Simulation summary

We ran r²SCAN+D3(BJ) on a Pb substitutional on Ta in 2H-tantalum diselenide in P63/mmc, hexagonal (12.5% Pb doping) (remark: doubtful: the cells may differ in a second way, such as a distortion that only some of them made, so their differences needn't come from the stated change) and found that its density of states within about 0.4 eV of the Fermi level is 0.568 states/eV per atom. When a Co substitutional on Pt in half-Heusler BiCePt (on 1 of 8 sublattice sites) is calculated with rVV10, the density of states within about 0.4 eV of the Fermi level is 1.768 states/eV per atom, the spin polarisation near the Fermi level is 72.94 %, the net spin moment of the cell is 6.898 μB and the largest spin moment on one atom is 0.808 μB. We ran TASK on EuCrO4 in I41/amd and found that its calculated band gap is 0.00 eV. When a Ge substitutional on In in In2NNi6 in Fm-3m, cubic (on 1 of 8 sublattice sites) is calculated with PBEsol, the density of states within about 0.4 eV of the Fermi level is 0.635 states/eV per atom. We ran HSE12 on Bi2ClO4Sm in P4/mmm, tetragonal and found that its largest spin moment on one atom is 4.968 μB. When As5Ga4In4Sb3 in Amm2, orthorhombic is calculated with LDA (remark: doubtful: it includes the strain energy of another functional's geometry), the formation energy is -0.15 eV per atom. When Cd4SSe3Te6Zn6 in Cm, monoclinic is calculated with r2SCAN, the formation energy is -0.61 eV per atom. We ran HISS on B2O6PbZr in R-3, rhombohedral and found that its calculated widest gap near the Fermi level is 6.090 eV and its calculated gap between filled and empty levels is 6.090 eV. When S2Sc3Te2 in C2/m, monoclinic is calculated with MS-PBEl, the calculated band gap is 0.00 eV. We ran PBEsol on Mn substituting for Zr in ScZr2Al in P4/mmm (1 in 16) and found that its substitution energy is 1.11 eV. We ran HSE06+D3(BJ) on a neutral native Pt interstitial in 1T-platinum diselenide in P-3m1, trigonal (in the selenium-rich limit, using a cell of 27 atoms) (remark: doubtful: it includes the strain energy of another functional's geometry) and found that its formation energy is 3.12 eV. When NbNi2Si2Ta in Pmn21, orthorhombic is calculated with SevenNet-l3i5 (machine-learned potential), the transverse speed of sound in a polycrystal is 2.944 km/s and the elastic Debye temperature is 412.0 K. We ran MS1 on a (010)-oriented surface of CuScSrTe3 in P21/m, monoclinic (6.3 Å thick film) (remark: doubtful: it includes the strain energy of another functional's geometry) and found that its surface energy is 0.60 J/m². We ran r2SCAN on La8PSbTe6 in C2/m, monoclinic and found that its volume is 33.6 Å³ per atom. When a neutral native Sn interstitial in GeO2Sn in P4/nmm, tetragonal (32-atom host supercell) is calculated with HSE06, the calculated gap between filled and empty levels is 0.000 eV. When an Ag substitutional on Cu (7-fold site) in Cu7Sc3Zn2 in R-3m, rhombohedral (14.3% Ag doping) is calculated with HSE06, the density of states within about 0.4 eV of the Fermi level is 0.524 states/eV per atom. We ran rev-vdW-DF2 on a Sb substitutional on Se in Cd5MgS5Se in P3m1, trigonal (on 1 of 4 sublattice sites) (remark: doubtful: the moment doesn't fit the electron count, so bands are partly filled on this k-mesh) and found that its net spin moment of the cell is 0.556 μB and its largest spin moment on one atom is 0.130 μB. When AlCo3NbNi3 in Amm2, orthorhombic is calculated with r2SCAN, the lattice constant a is 4.149 Å, the lattice constant b is 4.990 Å and the lattice constant c is 8.992 Å. When a (100)-oriented surface of RuV4W in Cmmm, orthorhombic (6.3 Å thick film) is calculated with r²SCAN+SOC, the calculated band gap is 0.00 eV. When Co2Ga3Sc in Cmcm, orthorhombic is calculated with vdW-DF-cx, the formation energy is -0.43 eV per atom. We ran LDA on GaI4Y in C2/m, monoclinic and found that its volume is 37.0 Å³ per atom. We ran HSE06 on AgCu3O4 in Fmmm, orthorhombic and found that its formation energy is -0.29 eV per atom. When LaNi8Sr3 in R3m, rhombohedral is calculated with r2SCAN, the formation energy is 0.00 eV per atom. When a sheet of InGaTe2 in P3m1 (1 layer) is calculated with r²SCAN+D3(BJ), the cleavage energy is 0.24 J/m². When a neutral missing Rh atom (site 2 of 3) in PdRh5Y6 in Cmmm, orthorhombic (36 atoms per supercell, pure elements as reference) is calculated with r2SCAN, the formation energy is 1.63 eV. When a neutral missing Se atom (site 5 of 5) in Hf2Se5Te3Zr2 in P3m1, trigonal (36 atoms per supercell, pure elements as reference) is calculated with rMS-RPBEl (remark: doubtful: it includes the strain energy of another functional's geometry), the formation energy is 3.34 eV. We ran r²SCAN+D3(BJ) on AgNCO in P21/m (remark: doubtful) and found that its lattice constant a is 3.693 Å. Experimentally, it has a = 5.474, b = 6.378, c = 3.417 Å (neutron powder diffraction, on the paper's own axes). When a slab model of the (110) surface of RaTe (radium telluride) (thickness ≈ 13 Å, Sr substituted for the outermost Ra) is calculated with PBEsol, the mean distance to the nearest neighbour is 3.389 Å, the height between the outermost atoms is 9.912 Å and the distance from a replaced site to the nearest atom of the rest of the film is 3.240 Å. When a freestanding sheet of BrHIY in P63mc, hexagonal (1 layer thick) is calculated with optB88-vdW (remark: doubtful), the electron affinity is 2.79 eV. When GaAlAsSb in Pmm2 is calculated with HSE06, the formation energy is -0.39 eV per atom. We ran PBEsol on a (101)-oriented surface of CoW2 in I4/mcm, tetragonal (9.2 Å thick film) and found that its surface energy is 3.73 J/m². When the (100) surface of InAlN2 in Pna21 (8.6 Å film) is calculated with TASK, the electron affinity is 3.13 eV.